Computed values

When P2Se5 (Fdd2) is calculated with PET-OMAD-S (machine-learned potential), the volume is 28 Å³ per atom. Measurements on P2Se5 (P21/c) find a volume of 26.97 Å³/atom (295 K, diffraction).
When Co2Au (P63/mmc) (at 6 GPa) is calculated with PBEsol, the volume is 13 Å³ per atom.
When lithium orthotitanate (Cmcm) (+1% uniaxial deformation along [001]) is calculated with PET-OMat-S+D3(BJ) (machine-learned potential), the volume is 10 Å³ per atom.
When SnSrS3 (R3m) is calculated with rev-vdW-DF2, the volume is 24 Å³ per atom.
When CuPt-ordered AlGaAs2 (-1% isotropic strain within the (0001) plane) is calculated with PET-MAD-S 1.6 (machine-learned potential), the volume is 23 Å³ per atom.
We ran PBEsol on Ba8As4OH2 (I4/mmm) (remark: doubtful) and found that its volume is 30 Å³ per atom.
When AgAuNiPd (Cm) is calculated with PBE, the volume is 16 Å³ per atom.
We ran PBEsol on LiCo4PBi2 (P4/mmm) and found that its volume is 19 Å³ per atom.
When In3Ag (P-6m2) is calculated with PBE, the volume is 25 Å³ per atom.
When SZO (P4mm) (under an applied pressure of 9 GPa) is calculated with rigid-ion Morse (force field) (remark: doubtful), the volume is 14 Å³ per atom. As measured, SrZrO3 (Pnma) at ambient pressure has a volume of 13.79 Å³/atom (diffraction).
When CuPt-ordered GaInSb2 is calculated with PBEsol, the volume is 32 Å³ per atom.
We ran PBEsol on Cu2ScPS2 (I4/mmm) (-1% uniaxial deformation along [100]) and found that its volume is 18 Å³ per atom.
When TaZrSiN (R3m) is calculated with r2SCAN, the volume is 15 Å³ per atom.
We ran LDA on lead(II) oxide (Pmn2_1) (remark: doubtful) and found that its volume is 18 Å³ per atom. In the lab, PbO (P4/nmm) shows a volume of 19.84 Å³/atom (diffraction).
We ran LDA on ZrMg2O4 (Imma) and found that its volume is 12 Å³ per atom.
We ran PBE+D3(BJ) on MgSn3O4 (Amm2) and found that its volume is 17 Å³ per atom.